First-principles data

MACE-MPA-0 (machine-learned potential) run on Ba2InSbS5 [Cmc21] finished: atomic volume = 28.0 Å3/atom
RPBE+D3 run on GeSSe [P3m1], -2.4% biaxial strain in the (0001) plane, other dimensions held finished: E_strain = 13.32 meV/atom, mean in-plane stress σ∥ (positive = tensile) = -4.126 GPa
PBEsol run on ordered ZnSe0.5Te0.5 [P-4m2, no. 115], (100) in-plane biaxial strain of +1% finished: c-axis length = 5.893 Å, calculated density = 5.515 g cm⁻³, average nearest-neighbor distance = 2.513 Å, distance from tellurium to the closest atom in its first coordination shell = 2.607 Å, distance from Te to its farthest first-shell neighbor = 2.615 Å, lattice strain Δd/d0 of the (100) planes = -0.708 %
RPBE run on ZrNbN2 [P4/mmm] finished: E_f = -1.38 eV per atom
PBE run on SnBi2S2Te2 [I-4m2, no. 119] finished: calculated density = 6.656 g cm⁻³, average nearest-neighbor distance = 2.939 Å, lattice parameter a = 6.136 Å, c-axis length = 11.34 Å, mean bond length between the Bi site and its 6 nearest neighbours = 3.050 Å
PBE run on lithium nitride [P6/mmm, no. 191], (0001) in-plane biaxial strain of -1% finished: theoretical minimum vertical band gap = 1.281 eV
MACE-MPA-0 (machine-learned potential) run on MgLaLuO4 [I4mm, no. 107] (remark: without LO-TO splitting) finished: top zone-centre optical mode = 762 cm⁻¹
SCAN run on cubic silver oxide [Pn-3m, no. 224], (001) in-plane biaxial strain of -0.5% finished: E_strain = 0.178 meV/atom, mean in-plane stress σ∥ (positive = tensile) = -0.273 GPa
PET-OMat-S (machine-learned potential) run on Tl3SbCl6 [Fm-3m] finished: atomic volume = 36.3 Å3/atom
r2SCAN run on titanium [P6/mmm, no. 191], (10-10) in-plane biaxial strain of +2% finished: atomic volume = 17.5 Å3/atom [measured: unstrained Ti (P63/mmc): volume = 17.66 Å³/atom (diffraction)]
PBEsol run on CoCu2Al [P4mm, no. 99] finished: lattice parameter a = 2.906 Å, c-axis length = 5.444 Å, calculated density = 7.692 g cm⁻³, average nearest-neighbor distance = 2.425 Å
LDA run on 1T-vanadium disulfide finished: near-Fermi-level density of states (DOS, window half-width ≈ 0.2 eV) = 0.815 states/eV per atom, mean Fermi velocity ⟨vF⟩ = 2.795 10⁵ m/s, maximum local spin moment = 0.000 μB
PBE run on ordered Hf0.5Zr0.5Ge [P4/mmm, no. 123] finished: bulk modulus B = 114 GPa
LDA run on Mg5S4Se [Imm2] finished: direction-averaged hole mass mh (harmonic mean) = 0.839 m0
PET-OMAD-S (machine-learned potential) run on ordered Zr0.375Ti0.625Si [Pmm2, no. 25] finished: lowest optical phonon frequency at Γ (imaginary shown as negative) = -92.30 cm⁻¹
PET-OMAD-S (machine-learned potential) run on BAlPSb [R3m, no. 160], at 4 GPa finished: atomic volume = 16.9 Å3/atom
LDA run on ordered PdGe0.5Si0.5 [C222, no. 21] (remark: doubtful: it includes the strain energy of another functional's geometry) finished: E_f = -0.29 eV per atom
PBEsol run on InGa2P3 [Imm2, no. 44] (remark: without LO-TO splitting) finished: top zone-centre optical mode = 374 cm⁻¹
PBEsol run on Ge2SSe, sheet, -1% biaxial strain in its plane (remark: doubtful) finished: distance from Ge to its farthest first-shell neighbor = 2.921 Å
r2SCAN+D3(BJ) run on ordered GaSe0.25S0.75 [P3m1, no. 156], (0001) in-plane biaxial strain of +1% finished: theoretical bandgap = 1.70 eV
PBE run on HfMn2P [I4_1/amd, no. 141] finished: lattice parameter a = 3.641 Å, c-axis length = 32.02 Å
PBE run on ordered Ga0.5Al0.5Sb [P-4m2, no. 115], [110] axis strained by +3%, remaining dimensions unchanged finished: lowest optical phonon frequency at Γ (imaginary shown as negative) = 60.90 cm⁻¹
PBEsol run on W2Re [Fmmm, no. 69], (001) in-plane biaxial strain of +1% finished: atomic volume = 15.5 Å3/atom
r2SCAN run on fluorite titanium dioxide finished: theoretical minimum vertical band gap = 2.250 eV [measured: TiO2 (anatase, I41/amd): smallest direct gap = 3.5 eV]